ordered ZnSe$_{0.25}$S$_{0.25}$Te$_{0.5}$ [I$\bar{4}$] | r2SCAN meta-GGA | cell volume per atom 24.4 Å3/atom
GaAl$_{3}$InBP$_{6}$ [Cm] | GGA-PBEsol | cell volume per atom 19.5 Å3/atom
Gd2S3 [Pnma] | GGA-PBEsol | cell volume per atom 21.3 Å3/atom [experimental value: volume 22.06 Å³/atom (293 K, diffraction)]
ordered CuIn$_{0.5}$Al$_{0.5}$Te$_{2}$ [I$\bar{4}$] | GGA-PBEsol | cell volume per atom 28.2 Å3/atom
RhAsTe [P2$_{1}$3] | PET-OMAD-S (machine-learned potential) | cell volume per atom 19.5 Å3/atom
Na$_{2}$AgAuTe$_{2}$ [P$\bar{6}$m2] | r2SCAN meta-GGA | cell volume per atom 26.5 Å3/atom
ordered Ba$_{0.2}$Ca$_{0.8}$Se [C2/m] | GGA-PBEsol | cell volume per atom 27.2 Å3/atom
Mg2Ni10AsP3 [C2] | r2SCAN meta-GGA | cell volume per atom 12.4 Å3/atom